{"compound": "HoScS2", "space_group": "R-3m", "method": "GGA-PBE", "density [g/cm³]": 5.92, "energy above competing phases [meV/atom]": 8, "states at Fermi level [per eV per atom]": 0.50}
{"compound": "gadolinium zinc germanide Gd₂Zn₆Ge₃", "space_group": "P-62m", "method": "GGA-PBE", "volume [Å³ per atom]": 18.5, "experiment": "volume 18.29 Å³/atom (diffraction)"}
{"compound": "lithium platinum hydride Li₅Pt₂H₁₂", "space_group": "R-3m", "method": "r²SCAN", "density of H s states at the Fermi level [per eV per atom of any kind]": 0.046}
{"compound": "Tb-Pd-Au compound TbPdAu₆", "space_group": "Fm-3m", "method": "r²SCAN", "density [g/cm³]": 16.34, "energy above competing phases [meV/atom]": 128, "states at Fermi level [per eV per atom]": 0.48}
{"compound": "barium iron copper arsenide BaFeCu₅As₂", "space_group": "P4/mmm", "method": "r2SCAN+rVV10", "formation energy [eV per atom]": -0.32}
{"compound": "thortveitite-type magnesium diarsenate", "method": "r2SCAN+U", "net magnetic moment [μB per atom]": 0.00}
{"compound": "Ra(N₃)₂ (radium azide)", "space_group": "C2/m", "method": "r²SCAN", "density [g/cm³]": 4.04, "energy above competing phases [meV/atom]": 69, "cohesive energy [eV/atom]": 4.48}
{"compound": "cesium beryllium tantalum oxide CsBeTaO₄", "space_group": "F-43m", "method": "r²SCAN", "volume [Å³ per atom]": 18.5}
{"compound": "rubidium rhodium oxide Rb₄RhO₅", "space_group": "I4", "method": "r²SCAN", "remark": "the magnetic order is undecided", "net magnetic moment [μB per atom]": 0.00}
{"compound": "O₈P₃Rb", "space_group": "P-3", "method": "diffusion Monte Carlo on cohesion (with LDA's fixed nodes)", "cohesive energy by diffusion Monte Carlo [eV per atom]": 5.03}
{"compound": "Li₂O₂ (dilithium peroxide)", "space_group": "P-62m", "method": "r²SCAN", "formation energy [eV per atom]": -1.51, "experiment": "Li2O2 (P63/mmc): formation enthalpy -633 kJ/mol (298 K)"}
{"compound": "BeTe", "space_group": "P63mc", "method": "r²SCAN", "formation energy [eV per atom]": -0.46}
{"compound": "LuO(OH) (lutetium oxide hydroxide)", "space_group": "Pmn2₁", "method": "r²SCAN", "calculated least direct gap [eV]": 4.97}
{"compound": "bismuth mercury bromide BiHg₃Br₃", "space_group": "P31m", "method": "r2SCAN+D4", "density [g/cm³]": 7.79, "energy above competing phases [meV/atom]": 56}
{"compound": "lithium manganese phosphide LiMnP", "space_group": "P4/nmm", "method": "r2SCAN+rVV10", "net magnetic moment [μB per atom]": 1.33}
{"compound": "RhMoF6", "space_group": "R-3", "method": "r2SCAN+U", "remark": "the magnetic order is undecided", "net magnetic moment [μB per atom]": 0.38}
{"compound": "Cs-Ag-Au compound Cs₂AgAu", "space_group": "Amm2", "method": "GGA-PBE", "formation energy [eV per atom]": -0.16}
{"compound": "LiOH·4H₂O", "space_group": "P1", "method": "r2SCAN+D4", "volume [Å³ per atom]": 6.7}
{"compound": "YP3O9", "space_group": "P-6c2", "method": "r²SCAN", "formation energy [eV per atom]": -2.71}
{"compound": "beryllium niobium vanadium nitride Be₆Nb₂VN₉", "space_group": "P1", "method": "r²SCAN", "cohesive energy [eV/atom]": 5.73}
{"compound": "Mg-Ni-Sn compound Mg₁₃Ni₄Sn", "space_group": "Immm", "method": "r²SCAN", "formation energy [eV per atom]": -0.08}
{"compound": "cesium potassium telluride Cs₃KTe", "space_group": "Pm-3m", "method": "GGA-PBE", "volume [Å³ per atom]": 85.4}
{"compound": "SrCaZn2Si2", "space_group": "P-3m1", "system": "no spin", "method": "r²SCAN", "formation energy [eV per atom]": -0.52}
{"compound": "LuInO3", "space_group": "R3c", "method": "HSE", "calculated least direct gap [eV]": 4.07}
{"compound": "alpha-iron sesquioxide", "system": "transition: Néel", "method": "r2SCAN linear response, Monte Carlo", "Néel temperature by linear response [K]": 1040, "experiment": "Néel temperature 948 K (α, weak ferromagnetism)"}
{"compound": "NaNbSe2", "space_group": "P63/mmc", "method": "HSE", "calculated band gap [eV]": 0.98}
{"compound": "La2NiAu", "space_group": "P21/m", "method": "r²SCAN", "formation energy [eV per atom]": -0.55}
{"compound": "lithium silver indium telluride LiAgIn₂Te₄", "space_group": "P222₁", "method": "HSE", "calculated band gap [eV]": 1.57}
{"compound": "potassium manganese sulfide K₂Mn₃S₄", "space_group": "C222", "method": "r²SCAN", "formation energy [eV per atom]": -1.29}
{"compound": "barium strontium molybdenum oxide Ba₂SrMoO₆", "space_group": "Fm-3m", "method": "r²SCAN", "volume [Å³ per atom]": 15.9}
{"compound": "Nd-Pd-Bi compound Nd₃Pd₃Bi₄", "space_group": "P-4m2", "method": "r²SCAN", "volume [Å³ per atom]": 26.5}
{"compound": "LuAlO₃ (lutetium orthoaluminate)", "space_group": "R3c", "method": "r²SCAN", "volume [Å³ per atom]": 10.0}